Simulation summary

- trimagnesium dinitride (P63/mmc), -2.25% biaxial strain in (0001), no Poisson relaxation: HSE12 theoretical smallest direct gap 3.149 eV, energy relative to the unstrained cell 13.60 meV/atom, mean in-plane stress, positive in tension -8.259 GPa [experiment: unstrained Mg3N2 (Ia-3): band gap 2.8 eV]
- wurtzite aluminium nitride (P63mc), uniaxially strained by -1% along [0001]: GGA-PBEsol energy relative to the unstrained cell 0.993 meV/atom, uniaxial stress, positive in tension -3.009 GPa
- InPdAu6 (I4/mmm): HSE density of states within about 0.2 eV of the Fermi level 0.250 states/eV per atom
- Ca2Fe2Ge2C (C2/m): HSE theoretical band gap 0.0 eV